Calculated properties

Compound & Symmetry & Case & Method & Mean atomic volume [Å³/atom] & measured \\
\hline
stannic oxide & P4$_2$/nmc, tetragonal & - & r2SCAN+rVV10 & 11 & SnO2 (P42/mnm): volume = 11.97 Å³/atom (diffraction) \\
SiO2 & C2/c & -0.8% uniaxial strain along [001] & GGA-PBEsol & 15 & unstrained SiO2 (C2/c): volume = 17.22 Å³/atom (diffraction) \\